Simulation summary

crystal & space group & system & measured & method & remark & result \\
\hline
InSb (indium monoantimonide) & Cmcm & ε$_{biax}$ = +3.6% in the (010) plane, all other strains zero & - & DFT (r2SCAN) & - & near-Fermi-level density of states (DOS, window half-width ≈ 0.4 eV) 0.413 states/eV per atom; strain energy E$_s$ 18.70 meV atom⁻¹; mean in-plane normal stress in the tension-positive convention 2.533 GPa \\
weberite-type La3TaO7 & Cmcm & -3% uniaxial strain along [010] & - & DFT (r2SCAN) & - & longest Ta–neighbour distance in the first coordination sphere 2.006 Å; mean transverse normal strain 0.572 % \\
CSi$_5$ & P2/m & - & - & DFT (PBEsol) & - & Debye temperature from elastic constants 647.8 K \\
Mn$_3$Ti$_5$Ge$_4$ & C2/m & - & - & DFT (PBEsol) & - & VRH Poisson's ratio 0.303; polycrystalline P-wave velocity 6.019 km s⁻¹; transverse acoustic velocity v$_T$ in polycrystalline form 3.197 km s⁻¹; Debye temperature from elastic constants 437.5 K \\
Ga$_5$PAs$_2$Sb$_2$ & Imm2 & - & - & DFT (PBEsol) & - & V/N 24.3 Å3/atom \\
GaInTe$_2$ & P3m1 & ε$_{biax}$ = +2.4% in the (0001) plane, all other strains zero & - & r²SCAN+D3(BJ) & without LO-TO splitting & highest phonon wavenumber at q = 0 (without LO–TO splitting) 240 1/cm \\
orthorhombic magnesium germanium nitride & Pna2$_1$ & - & MgGeN2 (Pna21): band gap = 4.28 eV (film, optical transmittance) & DFT (r2SCAN) & - & calculated E$_g$ (direct) 3.348 eV \\
CuLaAl$_2$ & F-43m & using the Mg$_2$LaCu cell parameters & - & DFT-LDA & - & calculated band gap 0.00 eV \\
ilmenite-type LiNbO3 & R-3 & +1% biaxial strain in the (0001) plane, other dimensions held & - & DFT (r2SCAN) & - & strain energy E$_s$ 2.288 meV atom⁻¹; mean in-plane normal stress in the tension-positive convention 3.229 GPa \\
AlYLa$_2$N & P4/mmm & - & - & DFT-LDA & - & transverse acoustic velocity v$_T$ in polycrystalline form 2.949 km s⁻¹; Debye temperature from elastic constants 340.1 K \\
NbScSr$_2$O$_6$ & R-3 & using the Sr$_2$ScBiO$_6$ cell parameters & - & hybrid DFT (HSE06) & - & calculated E$_g$ (direct) 4.546 eV \\
Sn4Si5Ge & Imm2 & - & - & GFN1-xTB (tight binding) & - & mixing energy relative to Sn$_2$Si$_3$ and Sn$_2$Ge$_3$ in the Imm2 structure -43.75 meV atom⁻¹ \\
Au$_3$SrBa$_2$O$_6$ & C2/m & - & - & mBEEF & - & V/N 22.6 Å3/atom \\
ZrTa2Pd3Zn6 & Imm2 & - & - & PET-MAD-S 1.6 (machine-learned potential) & - & V/N 15.3 Å3/atom \\
BeMg$_2$S$_3$ & Cc & applied [010]–[001] shear of +3% & - & DFT (PBEsol) & - & static ε$_r$ 7.4 \\
Ba$_3$B$_2$Ti$_3$O$_{12}$ & P-62m & (0001)-plane biaxial strain: -0.8% & unstrained Ba3B2Ti3O12 (P-62m): volume = 13.03 Å³/atom (diffraction) & DFT (r2SCAN) & - & V/N 12.7 Å3/atom \\